Benchmark for β-FeB (Pnma)

### Bulk modulus
| source | value | notes |
|---|---|---|
| expt. | 248 GPa | powder, X-ray diffraction in a diamond anvil cell to 24 GPa |
| DFT (LDA) | 342 GPa | calculated |
| rev-vdW-DF2 | 296 GPa | calculated |
| r²SCAN0 | 174 GPa | calculated |
| PBE0 | 171 GPa | calculated |
| DFT-HSE06 | 166 GPa | calculated |
| optB88-vdW | 285 GPa | calculated |
| r²SCAN+D3 | 243 GPa | calculated |
| revTPSS | 311 GPa | calculated |
| vdW-DF-cx | 304 GPa | calculated |
| DFT-PBE | 289 GPa | calculated |
| DFT-PBEsol | 317.3 GPa | calculated |
| PET-OMat-S (machine-learned potential) | 248.8 GPa | calculated |
| DFT-r2SCAN | 237 GPa | calculated |
| BLYP | 252 GPa | calculated |